DFT results

With optB88-vdW, we obtain for RbGeF2Cl(0 1 0) surface (P2_1/m) (slab thickness = 12.0 Å) a theoretical smallest direct gap of 3.709 eV.
Calculations on ordered Cs0.5Rb0.5CdP(11-20) surface (P-3m1) (slab thickness = 11.0 Å) with r²SCAN yield a theoretical smallest direct gap of 1.079 eV.
With PBEsol, we obtain for ordered Cd0.75Zn0.25S0.75Te0.25(11-20) surface (R3m) (slab thickness = 4.1 Å) a theoretical smallest direct gap of 0.702 eV.
With HSE06, we obtain for IrAsTe(0 0 1) surface (P2_13) (slab thickness = 6.2 Å) a theoretical smallest direct gap of 0.977 eV.
With HSE12s, we obtain for ordered In0.2Al0.8As0.6Sb0.4(0 1 0) surface (Imm2) (slab thickness = 6.3 Å) a theoretical smallest direct gap of 0.815 eV.
With r2SCAN+D3(BJ)-ATM, we obtain for ordered Cd0.8Hg0.2Te (I-4m2) a theoretical smallest direct gap of 0.763 eV. Experimentally, Cd0.8Hg0.2Te (alloy, F-43m) has a band gap of 1.05 eV (300 K, optical transmission).
With HSE06, we obtain for the (11-20) surface of Th2N2S (P-3m1) (8.0 Å film) a theoretical smallest direct gap of 2.512 eV.
With HSE06, we obtain for ordered In0.25Al0.75P0.5As0.5(0 1 0) surface (Cm) (slab thickness = 6.0 Å) a theoretical smallest direct gap of 1.113 eV.
Calculations on the (100) surface of TlHBr2 (I4/mcm) (7.3 Å film) with HSE06 yield a theoretical smallest direct gap of 3.878 eV.
With HISS, we obtain for the (010) surface of BaPdO3 (C2/m) (11.3 Å film) a theoretical smallest direct gap of 3.685 eV.
With HISS, we obtain for Sr2RuH6(1 1 0) surface (Fm-3m) (slab thickness = 5.3 Å) a theoretical smallest direct gap of 3.623 eV.
Calculations on zinc monoselenide(11-20) surface (R3m) (slab thickness = 8.0 Å) with HSEsol yield a theoretical smallest direct gap of 2.981 eV. When bulk ZnSe (F-43m) is measured, the band gap is 2.58 eV (298 K, direct).
With HSE12s, we obtain for Cs2PdS2 (Immm) a theoretical smallest direct gap of 2.764 eV.
Calculations on a two-dimensional structure of La2SeF2Cl2 (R-3m) (N = 2 layers) with LDA yield a theoretical smallest direct gap of 2.512 eV.
Calculations on ordered Mg0.5Cd0.5Se0.5Te0.5 (Cc) with HSE06 yield a theoretical smallest direct gap of 2.288 eV and a hole mass (harmonic mean over directions) of 0.397 m_e.
Calculations on Pb3CdSnTe5 (Cm) with HSE06 yield a theoretical smallest direct gap of 0.955 eV.